At the r²SCAN+SOC level, Y2Sc2Sn2N in I4/mmm shows an average volume per atom of 22.3 Å³/atom.
According to GGA-PBEsol, GaAuCoTi in I-4m2 (at a pressure of 4 GPa) has an average volume per atom of 13.8 Å³/atom.
According to r²SCAN+D3(BJ)-ATM, Ti2NbIn in P4/mmm has an average volume per atom of 18.1 Å³/atom.
According to AM05, epsilon-Fe2N-type vanadium hemicarbide has an average volume per atom of 10.6 Å³/atom. When V2C (Pbcn) is measured, the volume is 10.99 Å³/atom (diffraction).